{"formula": "Nb3Br8 (triniobium octabromide)", "sg": "#166", "xc": "HSEsol", "formation energy from the elements [eV atom⁻¹]": -1.14}
{"formula": "intermetallic Pd2Ga", "sg": "#62", "xc": "HSE06+D3", "a-axis lattice constant [Å]": 5.431, "unit cell dimension b [Å]": 4.010, "lattice parameter c [Å]": 7.670, "measured": "a = 5.493, b = 4.064, c = 7.814 Å (diffraction, on the paper's own axes)"}
{"formula": "Li2SO4·H2O", "sg": "P21", "case": "on the r2SCAN structure", "xc": "r²SCAN with independent particles and HSE06's gap, at 589 nm", "RI": 1.51, "birefringence": 0.0188, "measured": "refractive index 1.4771 (single crystal, at 365 nm, least principal value, 298 K), size of the birefringence 0.025 (single crystal, at 532 nm)"}
{"formula": "Ba2NiWO6 (barium nickel tungstate)", "sg": "#225", "xc": "PBE+D3", "remark": "in its own antiferromagnetic order", "magnetic moment per atom [μB/atom]": 0.00}
{"formula": "CsCdInTe3 (cesium cadmium indium telluride)", "sg": "#15", "xc": "AM05", "theoretical E_gap [eV]": 1.29, "measured": "band gap 1.78 eV (monoclinic)"}
{"formula": "monoclinic lanthanum orthovanadate", "xc": "r²SCANh", "theoretical E_gap [eV]": 4.91, "measured": "optical gap 3.4 eV (roughly, from a Tauc plot that assumes an indirect gap, at room temperature, by diffuse reflectance, on a polycrystal)"}
{"formula": "rock-salt lithium hydride", "xc": "RPBE", "remark": "of the electrons alone, at long wavelengths", "RI": 2.04, "birefringence": 0.000, "measured": "refractive index 1.9 (prism indices at 436-589 nm extrapolated to infinite wavelength)"}
{"formula": "Li2ZrF6", "sg": "P-31m", "xc": "GGA-PBEsol", "remark": "the highest polar mode's", "Γ-point TO mode frequency [cm^-1]": 487}